Simulation summary

Within GGA-PBEsol, the (113) surface of TaNbW in Fmm2 is found to have a surface energy per unit area of 2.80 J m-2. When InGaS3 (P61) is measured, the band gap is 2.73 eV (imaging spectroscopic ellipsometry). Within r2SCAN+rVV10, hexagonal InGaS3 in P61 is found to have a computed E_g of 2.62 eV. Within r2SCAN+rVV10, monoclinic Se2O5 in P21/c is found to have a net magnetic moment μ of 0.00 μB per atom. The (21-30) surface plane of hexagonal W2Mn3Si in P63/mmc was studied in r²SCAN, where its surface energy per unit area equals 2.64 J m-2. The (12-32) surface plane of rhombohedral BaCO3 in R3m was studied in r²SCAN, where its surface energy per unit area equals 0.60 J m-2. tetragonal LiZrSb in P4/nmm was studied in r2SCAN+rVV10, where its net magnetic moment μ equals 0.00 μB per atom. Within r²SCAN, cubic Rh3SnB in Pm-3m is found to have an atomic volume of 13.9 A^3/atom. Within r²SCAN, the (112) surface plane of orthorhombic CdGaBO4 in Pnma is found to have a surface energy per unit area of 0.99 J m-2.